compound	space group	system	functional	remark	result	expt.
rhombohedral LaH2I	#166	-	vdW-DF-C09	-	lowest optical phonon at the zone centre (negative if imaginary) 36.66 cm⁻¹	-
Li2GaBTe4	I-4	-	GGA-PBEsol	-	formation energy -0.4 eV per atom	-
cubic Ba2HfZrO6	#225	-1% biaxial strain in the (001) plane	GGA-PBEsol	-	energy relative to the unstrained cell 3.812 meV/atom; mean in-plane stress, positive in tension -4.024 GPa	-
cubic ordered Mg0.25Zn0.75Se	#215	-	r²SCAN	-	mean electron effective mass 0.15 electron masses	-
cubic NbMn4Pb	#216	-	MACE-MPA-0 (machine-learned potential)	-	formation energy 0.1 eV per atom	-
Na2HgSiS4	I-42m	-	HSE	-	lowest optical phonon at the zone centre (negative if imaginary) 50.06 cm⁻¹	-
V3ZnC2	P63/mmc	-	GGA-PBEsol	-	bulk modulus 202 GPa	-
monoclinic Cs2LiAgThO4	#8	-	r2SCAN+D4	-	formation energy -2.2 eV per atom	-
cubic ordered Mo3Ge0.5Si0.5	#200	-	GGA-PBEsol	-	calculated band gap 0.0 eV	-
orthorhombic MnFeCoSn	#47	-	HSE	doubtful: it relaxed to a cell whose proportions differ from the given one's by over 8%	density of states within about 0.2 eV of the Fermi level 0.280 states/eV per atom; spin polarisation near the Fermi level -9.98 %; shear modulus (Hill average) 65.83 GPa; Young's modulus (Hill average) 160.7 GPa; largest spin moment on one atom 4.099 μB; Poisson's ratio (Hill average) 0.221	-
rhombohedral RbCd2BO3Br2	#155	-	SevenNet-l3i5 (machine-learned potential)	-	formation energy -1.6 eV per atom	-
L12-ordered Fe3Pt	-	-1.2% biaxial strain in the (110) plane	TM	-	density of states within about 0.2 eV of the Fermi level 0.975 states/eV per atom; mean Fermi velocity 3.265 10⁵ m/s; spin polarisation near the Fermi level -61.39 %; largest spin moment on one atom 2.752 μB; energy relative to the unstrained cell 0.752 meV/atom; mean in-plane stress, positive in tension -1.548 GPa	unstrained Fe3Pt (Pm-3m): ordered moment = 2.7 μB (for Fe)
CsRb2SbF6	R3	-	r²SCAN	-	lowest optical phonon at the zone centre (negative if imaginary) 60.47 cm⁻¹	-
SrPbAlTaO6	F-43m	-	HSE	doubtful: the cell and its end members may not have kept one structure	energy of mixing from Sr2AlTaO6 and Pb2AlTaO6 in the Fm-3m structure -0.444 meV/atom	-
rhombohedral barium titanate	-	-1.6% biaxial strain in the (11-20) plane	GGA-PBEsol	-	static dielectric constant 272	unstrained BaTiO3 (trigonal, R3m): static permittivity = 500 (173 to 203 K, approximate, below 1e8 Hz)
monoclinic NiGa2S4 (nickel gallium sulfide)	#12	-	PBE0	-	largest spin moment on one atom 1.562 μB	-
monoclinic TaCr2S6	#12	-	PBEsol+DMFT	-	largest lasting moment of a d shell in the paramagnet 2.758 μB; largest instantaneous moment of a d shell 3.078 μB	-
triclinic CuAgHgGeS3Te	#1	-	r2SCAN+D3(BJ)	-	volume 23 Å³ per atom	-
hexagonal Zr3Ti3Ge2P	#189	-	BEEF-vdW	-	density of states within about 0.2 eV of the Fermi level 0.377 states/eV per atom	-
trigonal BaMgAu2V2O8	#147	-	PET-OMAD-S (machine-learned potential)	without LO-TO splitting	highest zone-center phonon frequency 859 cm⁻¹	-
trigonal HfSnS4	#164	-	HSE06+D3(BJ)	-	calculated smallest direct gap 2.567 eV	-
tetragonal Hg2BC2	#139	-	LDA	-	calculated band gap 0.0 eV	-
Ruddlesden–Popper Sr4Ti3O10	-	-	GGA-PBEsol	-	lowest optical phonon at the zone centre (negative if imaginary) 42.27 cm⁻¹; mean electronic relative permittivity 5.658; long-wavelength refractive index (mean over directions) 2.379; birefringence (extraordinary less ordinary index) -0.049	electronic permittivity = 4.7 (powder, infrared reflectivity fit)
tetragonal MgIn2GeN4	#121	-	PBEsol+D3	-	calculated band gap 0.9 eV	-
hexagonal Nb2AuC	#194	-	MS-PBEl	-	density of states within about 0.2 eV of the Fermi level 0.504 states/eV per atom	-
monoclinic TiMoS3Se	#8	on the lattice of TiZrS3Se	rVV10	-	density of states within about 0.2 eV of the Fermi level 0.441 states/eV per atom; spin polarisation near the Fermi level 75.76 %; largest spin moment on one atom 1.398 μB	-
trigonal WMoSi4C6	#156	-	RPA@r2SCAN	-	formation energy 0.1 eV per atom	-
hexagonal TiAl2	#194	-	GGA-PBEsol	-	volume 16 Å³ per atom	TiAl2 (Cmmm): volume = 16.09 Å³/atom (diffraction)
monoclinic NaSr2AcTe2Se2	#10	+3% uniaxial strain along [010]	LAK	-	volume 35 Å³ per atom	-
cubic PdMn7	#225	-	r²SCAN	doubtful; without LO-TO splitting	highest zone-center phonon frequency 289 cm⁻¹	-
trigonal barium disilicide	#164	-2.4% uniaxial strain along [11-20]	MACE-MPA-0 (machine-learned potential)	-	energy relative to the unstrained cell 2.560 meV/atom; uniaxial stress, positive in tension -1.388 GPa	-
CaNb2O6	C2/m	+1% biaxial strain in the (001) plane	r2SCAN+D3(BJ)-ATM	-	mean electronic relative permittivity 3.958; long-wavelength refractive index (mean over directions) 1.989	unstrained CaNb2O6 (Pbcn): refractive index = 2.19 (along c, immersion in S-Se melts)